* rhombohedral Pt3Ga2Al3 (space group #166): DFT (r2SCAN) net magnetic moment μ 0.00 μB/atom
* orthorhombic InOF (space group #70): DFT (PBE) net magnetic moment μ 0.00 μB/atom
* monoclinic Ni2Ga2O5 (space group #12): r2SCAN+U net magnetic moment μ 0.00 μB/atom
* cubic ScB3C3 (space group #223): DFT (r2SCAN) net magnetic moment μ 0.00 μB/atom
* rhombohedral Ti4MoAl3 (space group #166): DFT (PBE) net magnetic moment μ 0.00 μB/atom
* orthorhombic LiCaMg (space group #63): DFT (r2SCAN) net magnetic moment μ 0.00 μB/atom
* Li3Pt2Au7 (space group P4/mmm): DFT (r2SCAN) net magnetic moment μ 0.00 μB/atom
* hexagonal ThTe (space group #187): DFT (r2SCAN) net magnetic moment μ 0.00 μB/atom
* trigonal RbAu3Se2 (space group #164): DFT (PBEsol) net magnetic moment μ 0.00 μB/atom
* monoclinic Mn(HPO4)(OH) (space group #9): r2SCAN+U+rVV10 net magnetic moment μ 0.00 μB/atom
* Sr2CaF6 (space group Immm): r2SCAN0 net magnetic moment μ 0.00 μB/atom
* EuAuAs (space group P63/mmc): DFT (r2SCAN) net magnetic moment μ 2.33 μB/atom [experimental value: saturation moment per atom 2.167 μB (in a saturating field, in the basal plane, 2 K, magnetisation isotherm)]
* Rb2Mn2O3(SeO4)2 (space group R3): r2SCAN+U net magnetic moment μ 0.00 μB/atom
* monoclinic Rb2CdI4 (space group #11): r2SCAN+rVV10 net magnetic moment μ 0.00 μB/atom
* tetragonal Li6TbCd (space group #129): DFT (r2SCAN) (remark: 4f moments left out; the magnetic order is undecided) net magnetic moment μ 0.07 μB/atom
* RuAs3 (space group Im-3): DFT (PBE) net magnetic moment μ 0.00 μB/atom